Within DFT (r2SCAN), the Y-Sc-Ag compound YSc₂Ag₃ in P4/mmm, no. 123 is found to have a modulus of elasticity in shear of 31.2 GPa, a Young's modulus of 83.3 GPa, a lateral contraction ratio ν of 0.33, a mass per unit volume of 6.58 g/cm3, a B of 83.0 GPa and an AU of 0.48.
the Ti-Pd-Al compound Ti₅Pd₆Al in Immm, no. 71 was studied in DFT (r2SCAN), where its modulus of elasticity in shear equals 44.0 GPa, its Young's modulus equals 121 GPa, its lateral contraction ratio ν equals 0.38, its mass per unit volume equals 8.18 g/cm3, its B equals 163 GPa and its AU equals 2.4.
Within DFT (r2SCAN), Sc₂Ni₂Rh₄C (scandium nickel rhodium carbide) in I4/mmm, no. 139 is found to have a modulus of elasticity in shear of 86.8 GPa, a Young's modulus of 228 GPa, a lateral contraction ratio ν of 0.31, a mass per unit volume of 8.84 g/cm3, a B of 204 GPa and an AU of 0.27.
Within r2SCAN+rVV10, Sr5YTe6 in C2/m is found to have a modulus of elasticity in shear of 25.5 GPa, a Young's modulus of 63.4 GPa, a lateral contraction ratio ν of 0.24, a mass per unit volume of 5.09 g/cm3, a B of 41.0 GPa and an AU of 1.3.
the Hf-Pd-Bi compound HfPd₉Bi₂ in P4/mmm, no. 123 was studied in DFT (r2SCAN), where its modulus of elasticity in shear equals 41.7 GPa, its Young's modulus equals 114 GPa, its lateral contraction ratio ν equals 0.37, its mass per unit volume equals 12.8 g/cm3, its B equals 150 GPa and its AU equals 0.28.
Zr₅Sb₃S in P6₃/mcm, no. 193 was studied in DFT (r2SCAN), where its modulus of elasticity in shear equals 57.8 GPa, its Young's modulus equals 150 GPa, its lateral contraction ratio ν equals 0.30, its mass per unit volume equals 7.51 g/cm3, its B equals 121 GPa and its AU equals 0.15.
Within DFT (r2SCAN), perovskite calcium ruthenium trioxide is found to have a modulus of elasticity in shear of 82.6 GPa, a Young's modulus of 217 GPa, a lateral contraction ratio ν of 0.31, a mass per unit volume of 5.54 g/cm3, a B of 193 GPa and an AU of 0.48.
the La-Ni-Al compound La₃Ni₄Al₂ in C2/m, no. 12 was studied in DFT (r2SCAN), where its modulus of elasticity in shear equals 21.2 GPa, its Young's modulus equals 58.6 GPa, its lateral contraction ratio ν equals 0.38, its mass per unit volume equals 6.55 g/cm3, its B equals 80.2 GPa and its AU equals 1.9.
Within DFT (r2SCAN), Sc₆Ga₂CN in Fm3̄m, no. 225 is found to have a modulus of elasticity in shear of 94.7 GPa, a Young's modulus of 222 GPa, a lateral contraction ratio ν of 0.17, a mass per unit volume of 4.20 g/cm3, a B of 113 GPa and an AU of 0.03.
the Y-Ru-In compound YRuIn in P6̄2m, no. 189 was studied in DFT (r2SCAN), where its modulus of elasticity in shear equals 25.1 GPa, its Young's modulus equals 69.9 GPa, its lateral contraction ratio ν equals 0.39, its mass per unit volume equals 8.00 g/cm3, its B equals 107 GPa and its AU equals 2.9.
Ba₂Zn₃Si (barium zinc silicide) in Fmmm, no. 69 was studied in DFT (r2SCAN), where its modulus of elasticity in shear equals 21.6 GPa, its Young's modulus equals 54.5 GPa, its lateral contraction ratio ν equals 0.26, its mass per unit volume equals 4.99 g/cm3, its B equals 37.7 GPa and its AU equals 0.25.
Within DFT (r2SCAN), La2Ru2B2C in C2/m is found to have a modulus of elasticity in shear of 48.5 GPa, a Young's modulus of 127 GPa, a lateral contraction ratio ν of 0.31, a mass per unit volume of 7.21 g/cm3, a B of 110 GPa and an AU of 0.54.
Within r2SCAN+U, Fe3Ge2O8 in P21/c is found to have a modulus of elasticity in shear of 68.7 GPa, a Young's modulus of 177 GPa, a lateral contraction ratio ν of 0.29, a mass per unit volume of 5.03 g/cm3, a B of 141 GPa and an AU of 0.13.
SrCr₂O₄ (strontium chromium oxide) in Pmmn, no. 59 was studied in r2SCAN+U, where its modulus of elasticity in shear equals 63.0 GPa, its Young's modulus equals 164 GPa, its lateral contraction ratio ν equals 0.30, its mass per unit volume equals 4.83 g/cm3, its B equals 134 GPa and its AU equals 1.5.
Within DFT (r2SCAN), the Ag-Au-Al compound Ag₄AuAl in Cmmm, no. 65 is found to have a modulus of elasticity in shear of 30.6 GPa, a Young's modulus of 84.4 GPa, a lateral contraction ratio ν of 0.38, a mass per unit volume of 10.8 g/cm3, a B of 115 GPa and an AU of 2.6.
the Nb-Pt compound NbPt₇ in C2/m, no. 12 was studied in DFT (r2SCAN), where its modulus of elasticity in shear equals 92.8 GPa, its Young's modulus equals 250 GPa, its lateral contraction ratio ν equals 0.35, its mass per unit volume equals 19.6 g/cm3, its B equals 269 GPa and its AU equals 0.49.
RuPt in R-3m was studied in DFT (r2SCAN), where its modulus of elasticity in shear equals 128 GPa, its Young's modulus equals 335 GPa, its lateral contraction ratio ν equals 0.31, its mass per unit volume equals 17 g/cm3, its B equals 289 GPa and its AU equals 0.81.
Within DFT (r2SCAN), Ba₃AgBiO₆ (barium silver bismuth oxide) in R3̄c, no. 167 is found to have a modulus of elasticity in shear of 33.0 GPa, a Young's modulus of 88.0 GPa, a lateral contraction ratio ν of 0.33, a mass per unit volume of 7.11 g/cm3, a B of 86.7 GPa and an AU of 0.63.
α-calcium was studied in DFT (r2SCAN), where its modulus of elasticity in shear equals 9.0 GPa, its Young's modulus equals 23.1 GPa, its lateral contraction ratio ν equals 0.28, its mass per unit volume equals 1.54 g/cm3, its B equals 17.7 GPa and its AU equals 3.3. As measured, it has a shear modulus of 7.5 GPa (fcc), a Young's modulus of 20 GPa (fcc), a Poisson's ratio of 0.31 (polycrystal, 295 K), a density of 1.53 g/cm³ (298 K, from structural data) and a bulk modulus of 17.2 GPa.
the Sr-Ca-Cu compound SrCaCu in C2/m, no. 12 was studied in DFT (r2SCAN), where its modulus of elasticity in shear equals 11.2 GPa, its Young's modulus equals 28.6 GPa, its lateral contraction ratio ν equals 0.28, its mass per unit volume equals 3.16 g/cm3, its B equals 21.1 GPa and its AU equals 1.0.
Cu₃NbSeS₃ in R3m, no. 160 was studied in DFT (r2SCAN), where its modulus of elasticity in shear equals 27.1 GPa, its Young's modulus equals 67.0 GPa, its lateral contraction ratio ν equals 0.24, its mass per unit volume equals 4.51 g/cm3, its B equals 42.2 GPa and its AU equals 0.56.
Within DFT (r2SCAN), AlRuIrO₆ (aluminum ruthenium iridium oxide) in P3̄1c, no. 163 is found to have a modulus of elasticity in shear of 134 GPa, a Young's modulus of 341 GPa, a lateral contraction ratio ν of 0.27, a mass per unit volume of 7.86 g/cm3, a B of 247 GPa and an AU of 0.59.
Within DFT (r2SCAN), the La-Fe-Sn compound LaFe₆Sn₆ in P6/mmm, no. 191 is found to have a modulus of elasticity in shear of 55.3 GPa, a Young's modulus of 139 GPa, a lateral contraction ratio ν of 0.26, a mass per unit volume of 8.29 g/cm3, a B of 94.1 GPa and an AU of 0.41.
the Cr-Rh compound Cr₃Rh₇ in C2/m, no. 12 was studied in DFT (r2SCAN), where its modulus of elasticity in shear equals 138 GPa, its Young's modulus equals 343 GPa, its lateral contraction ratio ν equals 0.24, its mass per unit volume equals 10.7 g/cm3, its B equals 224 GPa and its AU equals 0.46.